First-principles data

PbSnSSe (space group Pmm2, no. 25) was studied in PET-OMat-S (machine-learned potential), where its lowest optical phonon at the zone centre (negative if imaginary) equals -110.1 cm⁻¹.
In₂GaPAs₂ (space group Imm2, no. 44) was studied in DFT-PBEsol, where its lowest optical phonon at the zone centre (negative if imaginary) equals 53.66 cm⁻¹.
GeHfO4 (space group Cmmm) (-2.4% uniaxial strain along [001], other dimensions held) was studied in DFT-PBE, where its lowest optical phonon at the zone centre (negative if imaginary) equals 117.9 cm⁻¹.
Ga₂AlP₃ (space group I4̄m2, no. 119) (P = 2 GPa) was studied in DFT-PBE, where its lowest optical phonon at the zone centre (negative if imaginary) equals 95.89 cm⁻¹, its mean electronic relative permittivity equals 9.597 and its long-wavelength refractive index (mean over directions) equals 3.098.
Within PET-MAD-S 1.6 (machine-learned potential), rocksalt silver monofluoride (+1.2% [001] uniaxial strain) is found to have a lowest optical phonon at the zone centre (negative if imaginary) of 182.6 cm⁻¹.
Within SevenNet-0 (machine-learned potential), Hf₂CoNi₃Si₄ (space group C222, no. 21) is found to have a lowest optical phonon at the zone centre (negative if imaginary) of 35.11 cm⁻¹.
AlGaB₂As₄ (space group P4̄2m, no. 111) was studied in DFT-PBEsol, where its lowest optical phonon at the zone centre (negative if imaginary) equals 103.5 cm⁻¹.
Within DFT-PBE, Al₂NP (space group P3m1, no. 156) is found to have a lowest optical phonon at the zone centre (negative if imaginary) of 81.68 cm⁻¹.
Within GFN1-xTB (tight binding), rock-salt TiN (space group Fm-3m) (-0.75% biaxial strain in the (001) plane) is found to have a lowest optical phonon at the zone centre (negative if imaginary) of 265.5 cm⁻¹.
Within PET-MAD-S 1.6 (machine-learned potential), AgCuSn₂ (space group Pmm2, no. 25) is found to have a lowest optical phonon at the zone centre (negative if imaginary) of 31.29 cm⁻¹.
Within Tersoff (force field), SiGe3 (space group P-6m2) (+1% uniaxial strain along [1-100]) is found to have a lowest optical phonon at the zone centre (negative if imaginary) of 75.54 cm⁻¹.
Within DFT-PBEsol, B2 VRu (space group Pm-3m) (+2% biaxial strain in the (001) plane) is found to have a lowest optical phonon at the zone centre (negative if imaginary) of 93.33 cm⁻¹.
Within rev-vdW-DF2, YSc₂N₃ (space group I4/mmm, no. 139) is found to have a lowest optical phonon at the zone centre (negative if imaginary) of 70.85 cm⁻¹.
Within MACE-MPA-0 (machine-learned potential), CoAgAl₂ (space group P3m1, no. 156) is found to have a lowest optical phonon at the zone centre (negative if imaginary) of 25.80 cm⁻¹.
Within GFN1-xTB (tight binding), InN (space group F-43m) (+2% biaxial strain in the (111) plane) is found to have a lowest optical phonon at the zone centre (negative if imaginary) of 411.1 cm⁻¹.
Within DFT (LDA), t-hafnium dioxide (P = 12 GPa) is found to have a lowest optical phonon at the zone centre (negative if imaginary) of 121.8 cm⁻¹.
Within DFT-PBEsol, a freestanding sheet of WSSe is found to have a lowest optical phonon at the zone centre (negative if imaginary) of 112.9 cm⁻¹.
potassium tetrafluoroargentate(II) (K₂AgF₄) (space group Cmmm, no. 65) was studied in SevenNet-0 (machine-learned potential), where its lowest optical phonon at the zone centre (negative if imaginary) equals -137.8 cm⁻¹.
Within PBE+D3(BJ), phosphorus(V) fluoride (PF₅) (space group I4/m, no. 87) is found to have a lowest optical phonon at the zone centre (negative if imaginary) of -410.1 cm⁻¹, a mean electronic relative permittivity of 1.909, a long-wavelength refractive index (mean over directions) of 1.381 and a birefringence (extraordinary less ordinary index) of 0.089.
D022 TiAl3 (space group I4/mmm) (-2.4% uniaxial strain along [110]) was studied in DFT (LDA), where its lowest optical phonon at the zone centre (negative if imaginary) equals 205.7 cm⁻¹.
PbHgS2 (space group P3m1) was studied in MACE-MPA-0 (machine-learned potential), where its lowest optical phonon at the zone centre (negative if imaginary) equals 16.14 cm⁻¹.
Within SevenNet-l3i5 (machine-learned potential), InAlPAs (space group R3m, no. 160) (biaxially strained by -1.5% in the (0001) plane) is found to have a lowest optical phonon at the zone centre (negative if imaginary) of 74.95 cm⁻¹.
Within PET-OMat-S (machine-learned potential), CrVS4 (space group Cmmm) is found to have a lowest optical phonon at the zone centre (negative if imaginary) of 34.98 cm⁻¹.
Within DFT-PBEsol, wurtzite silicon carbide (+2.4% [11̄00] uniaxial strain) is found to have a lowest optical phonon at the zone centre (negative if imaginary) of 251.5 cm⁻¹ and a mean electronic relative permittivity of 7.207. Measurements on unstrained SiC (P63mc) find an electronic permittivity of 6.84 (along c, long-wavelength limit of Cauchy fit to measured indices).